DFT results

## In2GaAlN4 [Cm, No. 8], biaxial ε_∥ = -1%, (001) plane
SevenNet-l3i5 (machine-learned potential) results
volume per atom: 13.3 A^3/atom

## CuMnV2O6 [R3, No. 146]
PBE+U results
volume per atom: 10.9 A^3/atom

## Ta2W3CN4 [I4/mmm, No. 139]
PET-MAD-S 1.6 (machine-learned potential) results
volume per atom: 10.7 A^3/atom

## Sn5S3Se7 [P3m1, No. 156], biaxial ε_∥ = +1.5%, (0001) plane
rev-vdW-DF2 results
volume per atom: 25.6 A^3/atom

## Ir3Co [Cmmm, No. 65], biaxial ε_∥ = +0.75%, (001) plane
PET-OMat-S (machine-learned potential) results
volume per atom: 13.9 A^3/atom

## Mg3CdZn2O6 [P3m1, No. 156]
MACE-MPA-0 (machine-learned potential) results
volume per atom: 12.9 A^3/atom

## CoNi2Cu2 [R3m], -1.5% biaxial strain in the (0001) plane
EAM (force field) results
volume per atom: 11.0 A^3/atom

## GeSi11 [C2, No. 5]
r2SCAN meta-GGA results
volume per atom: 20.3 A^3/atom

## In5GaAs6 [Pm, No. 6]
PET-OMat-S (machine-learned potential) results
volume per atom: 28.7 A^3/atom

## CoAg3 [Cmmm, No. 65]
PET-OMat-S (machine-learned potential) results
volume per atom: 16.3 A^3/atom

## beta-GaN
DFT-LDA results
volume per atom: 11.5 A^3/atom
observed: GaN (P63mc): volume = 11.52 Å³/atom (diffraction)

## LiLaCdP2 [Pmmm, No. 47]
MACE-MPA-0 (machine-learned potential) results
volume per atom: 20.3 A^3/atom

## TiO2 [Fd-3m, No. 227], pressure: 1.5 GPa
MACE-MPA-0 (machine-learned potential) results
volume per atom: 24.4 A^3/atom
observed: TiO2 (P42/mnm) at ambient pressure: volume = 10.38 Å³/atom (diffraction)

## CdCl2 [P-3m1]
DFT-LDA results
volume per atom: 22.0 A^3/atom
observed: CdCl2 (R-3m): volume = 24.94 Å³/atom (diffraction)

## Hf3N2 [R3m, No. 160], biaxial ε_∥ = +0.75%, (0001) plane
MACE-MPA-0 (machine-learned potential) results
volume per atom: 14.0 A^3/atom

## Hf4Cr2CN [P-3m1]
PET-OMat-S (machine-learned potential) results
volume per atom: 15.6 A^3/atom

## TaNbC2 [P3m1, No. 156]
MACE-MPA-0 (machine-learned potential) results
volume per atom: 11.3 A^3/atom

## Sr2ZrHfO6 [I4/m, No. 87]
DFT (PBEsol) results
volume per atom: 13.6 A^3/atom

## Ti2Ta2Ru5Al [Amm2]
DFT (PBEsol) results
volume per atom: 14.5 A^3/atom

## FePtNi6 [Pmm2, No. 25], biaxial ε_∥ = -0.5%, (001) plane
DFT (PBE) results
volume per atom: 11.6 A^3/atom

## Ni3Si [Pm-3m]
revPBE results
volume per atom: 11.0 A^3/atom

## La2FeAlO6 [Fm-3m, No. 225], pressure: 3 GPa
PBE+U results
remark: doubtful
volume per atom: 11.4 A^3/atom

## B6N5P [R32, No. 155], pressure: 2 GPa
GFN1-xTB (tight binding) results
volume per atom: 9.5 A^3/atom

## Ti3SiO8 [Pm]
r2SCAN meta-GGA results
volume per atom: 15.2 A^3/atom